Computed values

TiTaMo₃ (Fmm2), (010) surface, 6.8 Å thick layer
functional: r2SCAN+SOC
remark: doubtful: the average over energy may be far from the value at the Fermi level itself, and can even change the other way
electronic density of states near the Fermi level (within about 0.2 eV): 1.076 states/eV per atom

Sc₃Cu₄Si₄ (C2/m), Al substitutional on Si (Al_Si) (3-fold site), 1 out of 12
functional: DFT (r2SCAN)
lattice parameter a: 7.535 Å
lattice parameter b: 13.06 Å
lattice constant c: 3.947 Å
average of the 3 shortest interatomic distances from the doping site: 2.434 Å
relative change in volume per atom: 0.859 %

V₄FeS₄ (I4/m)
functional: MACE-MPA-0 (machine-learned potential)
second-order elastic constant C44: 67.05 GPa
ω_max(Γ) of the simulation cell: 311.4 cm-1
mixing energy relative to V₅S₄ and Fe₅S₄ in the I4/m structure: -11.98 meV/atom
Poisson's ratio from the Hill-averaged bulk and shear moduli: 0.336
vL (polycrystal): 6.044 km s⁻¹
polycrystalline shear wave velocity: 3.005 km s⁻¹

CaCo₄As₂ (P4₂/mnm)
functional: DFT (r2SCAN)
lattice parameter a: 7.244 Å
lattice constant c: 3.821 Å
crystal density: 7.049 g/cm³
avg. NN distance rNN: 2.474 Å
shortest nearest-neighbor distance: 2.404 Å

NbCu₂ (P6/mmm), (11-20) surface, 8.5 Å thick layer
functional: r2SCAN+SOC
E_surf: 2.40 J m⁻²

wolframite-type FeVO₄ (P2/c)
functional: DFT-PBEsol
remark: not the ground state
isotropic shear modulus μ (Hill approximation): 58.67 GPa
VRH Young's modulus: 158.7 GPa
maximum atom-resolved spin moment: 3.638 μB
Poisson's ratio from the Hill-averaged bulk and shear moduli: 0.352
vL (polycrystal): 7.285 km s⁻¹
polycrystalline shear wave velocity: 3.478 km s⁻¹
experiment: FeVO4 (P-1): ordered moment 4.51 μB (for Fe, the largest of three sites, along the ellipse's major axis, at 2 K, by neutron diffraction)

MnFe4 (I4/mmm), (001) surface, 7.0 Å film
functional: PET-OMat-S (machine-learned potential)
E_surf: 2.60 J m⁻²

Y₂GeAs (Cmcm), (001) surface, 4.0 Å thick layer
functional: DFT (r2SCAN)
IP: 3.04 eV

SrMgSn (Pnma), (010) surface, 9.7 Å thick layer
functional: DFT-PBEsol
electron affinity χ: 2.48 eV

SrNiGa₃ (I4mm)
functional: MS0
remark: doubtful: it includes the strain energy of another functional's geometry
heat of formation: -0.45 eV per atom

Y₆Ni₆AlGa₂ (Immm)
functional: DFT-PBEsol
heat of formation: -0.57 eV per atom

CaCu3Ir4O12 (Im-3), Ga substituting for Cu, 1 in 6
functional: DFT-PBEsol
electronic density of states near the Fermi level (within about 0.4 eV): 0.573 states/eV per atom